A neutral vacant S site (Va(S)) (next to 3 Nb) in trigonal MoNbSe₂S₂ [P3m1] (24-atom cell, μi = μi(pure element)) was studied in PBE+D3(BJ), where its formation energy equals 3.01 eV. Within DFT-PBEsol, the (112̄0) surface of trigonal Mo₂Fe [P3̄m1] (10.9-Å-thick slab) is found to have a magnetic moment of 0.80 μ_B/atom. Within DFT-PBE, an I-for-Te substitution (I(Te)) in cubic TeS₃ [Im3̄m] (site fraction 1/8) is found to have a substitutional energy of 0.57 eV. The (11-20) surface of SnHfGe2 [R3m] (4.3 Å film) was studied in DFT-PBEsol (remark: doubtful: the cells may differ in a second way, such as a distortion that only some of them made, so their differences needn't come from the stated change), where its calculated electronic band gap equals 0.00 eV. Within DFT-PBE, 8H-SiC [P6₃mc] is found to have a cell length a of 3.100 Å and a c-axis lattice parameter of 20.27 Å. Experimentally, it has a = 3.079, c = 20.147 Å (8H). Sc5Al2InN8 [Cmm2] was studied in PET-MAD-S 1.6+D3(BJ) (machine-learned potential), where its atomic volume equals 10.6 Å3/atom. The (112̄0) surface of rhombohedral ordered Sn₀.₂₅Si₀.₇₅ [R3m] (10.2 Å slab, dangling bonds saturated with H) was studied in DFT-r2SCAN, where its electron affinity equals 3.51 eV. Within PBE+D3, the (1 0 0) surface of orthorhombic ordered GaAs₀.₈Sb₀.₂ [Imm2] (8.2-Å-thick slab) is found to have an electron affinity of 3.91 eV. An atomically thin sheet of orthorhombic SnGeSSe [Pmc2₁] (layer count 2) was studied in DFT (LDA) (remark: doubtful), where its electron affinity equals 4.17 eV. Within DFT-PBE, monoclinic Ti₂GeO₆ [C2] is found to have a density of 2.677 g/cc, an avg. NN distance rNN of 1.784 Å, a cell length a of 9.508 Å, a length of lattice vector b of 5.660 Å, a c-axis lattice parameter of 6.096 Å and a β (conventional cell) of 91.46 deg. Within MS2, an Al-for-Ge substitution (Al(Ge)) in a sheet of GeSe (5.56% Al substitution) is found to have an E_vac − EF of 3.59 eV. Within DFT-PBEsol, the (1 1 0) surface of B2 KCl (15.9-Å-thick slab) is found to have an electron affinity of 1.16 eV. Experimentally, KCl (Fm-3m) has an electron affinity of 0.413 eV. The (101̄0) surface of wurtzite AlN (8.1-Å-thick slab) was studied in PET-OMAD-S (machine-learned potential), where its surface energy γ equals 2.23 J/m^2. Within DFT-PBE, a neutral vacant P site (Va(P)) in tetragonal BeLiP [P4/nmm] (48 atoms/cell) is found to have an average outward displacement of the defect's nearest neighbors of -0.008 Å and a maximum host-atom displacement Δr_max of 0.153 Å. Within DFT-HSE06, a sheet of SnO2 is found to have an electron affinity of 5.42 eV. RuPd2NiGe2 [P-4m2] was studied in MACE-MPA-0 (machine-learned potential), where its lowest optical phonon frequency at Γ (imaginary shown as negative) equals 73.08 1/cm. Within revPBE, rhombohedral ordered Sn₀.₅Ge₀.₁₂₅Si₀.₃₇₅ [R3m] (with +1% equibiaxial strain applied parallel to (0001)) is found to have a density of electronic states g(E) within roughly 0.4 eV on either side of the Fermi level of 0.190 states/eV per atom. Within DFT-PBE, a neutral vacant O site (Va(O)) in orthorhombic ZrO₂ [Pbcn] (24 atoms/cell) is found to have an average outward displacement of the defect's nearest neighbors of 0.014 Å and a maximum host-atom displacement Δr_max of 0.083 Å. Within r²SCAN+D3(BJ), an atomically thin sheet of rhombohedral ordered InTe₀.₅Se₀.₅ [R3m] (layer count 3) is found to have a cleaving energy of 0.26 J/m^2. Within DFT-PBEsol, an As-for-Se substitution (As(Se)) in a sheet of SnSeTe (14.3% As substitution) is found to have a density of electronic states g(E) within roughly 0.4 eV on either side of the Fermi level of 0.396 states/eV per atom. MgCuP [Pnma] was studied in DFT-r2SCAN, where its cell length a equals 6.487 Å, its length of lattice vector b equals 3.819 Å and its c-axis lattice parameter equals 7.086 Å. Experiment gives it a = 6.538, b = 3.839, c = 7.175 Å (powder XRD, on the paper's own axes). Ti4Mn2BeOs [P4/mmm] was studied in DFT (LDA) (remark: doubtful), where its density of electronic states g(E) within roughly 0.4 eV on either side of the Fermi level equals 0.829 states/eV per atom. OsRuB4 [Pmm2] was studied in vdW-DF, where its density of electronic states g(E) within roughly 0.2 eV on either side of the Fermi level equals 0.211 states/eV per atom. Within DFT (LDA), a neutral N vacancy (site 1 of 6) in InGa5N6 [Cm] (36-atom cell) is found to have a calculated largest Eg near the Fermi energy of 2.060 eV and a calculated energy of the lowest unoccupied state relative to the highest occupied state of 0.000 eV. Within DFT-r2SCAN, a Ti-for-Ta substitution (Ti(Ta)) in tetragonal MoWTa [I4mm] (site fraction 1/9) is found to have a density of electronic states g(E) within roughly 0.4 eV on either side of the Fermi level of 0.437 states/eV per atom. Within DFT-PBE, a Zr-for-Ti substitution (Zr(Ti)) in half-Heusler FeTiSb (site fraction 1/8) is found to have a substitutional energy of -0.12 eV. Within optB88-vdW, trigonal ordered Ta₀.₇₅Nb₀.₂₅Cr₂ [P3m1] (remark: doubtful: it includes the strain energy of another functional's geometry) is found to have a formation energy from the elements of -0.06 eV per atom. Within HSE06@PBE, the (010) surface of AgAlO2 [Pna21] (6.9 Å film) is found to have an E_vac − E_VBM of 7.10 eV. Within DFT-PBEsol, the (101̄0) surface of trigonal PdTe₂ [P3̄m1] (17.6-Å-thick slab) is found to have an E_vac − EF of 4.81 eV. Within DFT-PBE, the (0 0 1) surface of orthorhombic TiMgN₂ [Pnma] (3.6-Å-thick slab) is found to have an avg. NN distance rNN of 1.901 Å, a vertical distance between the film's topmost and bottommost nuclei of 1.817 Å and a smallest interatomic separation of 1.809 Å. The (1 0 0) surface of tetragonal ordered InP₀.₆As₀.₄ [I4̄m2] (8.4-Å-thick slab) was studied in PBE+D3(BJ), where its calculated electronic band gap equals 1.11 eV. In experiments on InP0.6As0.4 (alloy, F-43m), the band gap is 0.93 eV (film, 4 K, photoluminescence). Within DFT-PBEsol, the (0 1 0) surface of monoclinic GeSn₂N₄ [P2₁/m] (8.3-Å-thick slab) is found to have a surface energy γ of 1.69 J/m^2.